Computed values

copper indium sulfide (No. 33) / r2SCAN / mean atomic volume: 21.2 A^3/atom [measured: CuInS2 (I-42d): volume 21.22 Å³/atom (diffraction)]
Sc6RhTe2 (P31m), neutral Sc-on-Te antisite, 27-atom cell, from the pure elements / SevenNet-0 (machine-learned potential) / E$_{form}$: 2.39 eV